Calculated properties

According to Tersoff (force field), Ge₃Si [P3m1] (+2.4% biaxial strain in the (0001) plane) has a strain energy of 14.60 meV atom⁻¹ and a mean in-plane stress σ_∥ (positive = tensile) of 4.254 GPa.
At the HSE06@PBE level, LiGaO2 [P4/mmm] (-0.8% uniaxial strain along [001]) shows a calculated band gap of 3.39 eV. Measurements on unstrained LiGaO2 (Pna21) find a band gap of 5.2 eV.
According to DFT-PBE, AlSb has a V/N of 30.1 Å3/atom. Measurements on it find a volume of 28.86 Å³/atom (diffraction).
According to DFT-PBEsol, CdInAlO₄ [R3m] (+1.5% biaxial strain in the (0001) plane, other dimensions held) has a lowest q = 0 optical phonon frequency ν_opt (minus sign if imaginary) of 70.85 1/cm.
At the SCAN level, ScInGaN3 [P3m1] (-2.4% biaxial strain in the (10-10) plane) (remark: doubtful: the cell isn't fully relaxed) shows a V/N of 10.8 Å3/atom.
At the DFT-PBEsol level, CoCu [P6̄m2] shows a V/N of 10.9 Å3/atom.
According to rev-vdW-DF2, AlB4N5 [Cm] (at 12 GPa) has an a of 9.370 angstrom, a b-axis length of 2.580 angstrom, a unit cell dimension c of 8.010 angstrom, a calculated density of 2.951 g/cc, an avg. NN distance r_NN of 1.461 angstrom and a d_min(Al–first shell) of 1.724 angstrom.
At the DFT-r2SCAN level, SnWO₅ [Cm] (+0.75% biaxial strain in the (001) plane) shows a V/N of 12.9 Å3/atom.